Simulation summary

Q: What does DFT-LDA give for tetragonal FeMn in P4/nmm, #129?
A: The electronic density of states near the Fermi level (within about 0.2 eV) is 1.450 states/eV per atom, the average Fermi velocity is 1.928 10⁵ m/s, the spin polarisation near the Fermi level is 41.97 % and the largest local spin magnetic moment μ_spin is 2.050 μ_B.

Task: estimate the DFT (PBEsol) result for tetragonal IrV (+1.5% biaxial strain parallel to (001), zero out-of-plane strain).
Answer: average distance from each atom to its closest neighbor 2.672 Å, minimum distance from V to its nearest neighbors 2.672 Å and longest V bond length in the first coordination shell 2.762 Å

In experiments on NiAs2 (Pnnm), the volume is 16.29 Å³/atom (diffraction).
Q: What does DFT (PBE) give for NiAs2 in Fm-3m?
A: The mean atomic volume is 16.8 A^3/atom.

Q: What does SevenNet-l3i5 (machine-learned potential) give for tetragonal BiNd2O2 in I4/mmm, #139 ((001) biaxial strain, ε = +1%)?
A: The energy relative to the unstrained structure is 2.206 meV per atom and the average of the two in-plane principal stresses (tension taken as positive) is 1.524 GPa.

Task: estimate the DFT (PBE) result for orthorhombic Si5Sn in Imm2, #44.
Answer: mean atomic volume 23.0 A^3/atom

Task: estimate the LDA (VWN) result for hexagonal OZr3 in P6322, #182 (remark: doubtful: the average over energy may be far from the value at the Fermi level itself, and can even change the other way).
Answer: electronic density of states near the Fermi level (within about 0.2 eV) 0.713 states/eV per atom

Task: estimate the rev-vdW-DF2 result for SnPb3O4 in I4mm (+1.2% biaxial strain in the (001) plane).
Answer: electron effective mass 0.32 m_0

Task: estimate the DFT (PBE) result for ZrTaWSi6 in P2.
Answer: enthalpy of formation -0.44 eV/atom

Q: What does MACE-MPA-0+D3(BJ) (machine-learned potential) give for hexagonal B2NP in P-6m2, #187?
A: The bulk modulus B0 is 132 GPa.

Q: What does DFT (PBE) give for trigonal AsGaIn2Sb2 in P3m1, #156 (at 3 GPa)?
A: The volume strain εV is -5.936 %.

Task: estimate the DFT (PBEsol) result for orthorhombic Au3Na4 in Cmmm, #65.
Answer: electronic density of states near the Fermi level (within about 0.2 eV) 0.258 states/eV per atom

Task: estimate the DFT-LDA result for cubic FK in Fm-3m, #225 (+2.4% biaxial strain parallel to (001), zero out-of-plane strain).
Answer: wavenumber of the lowest-lying optical phonon at the Brillouin zone centre (negative if imaginary) 175.6 1/cm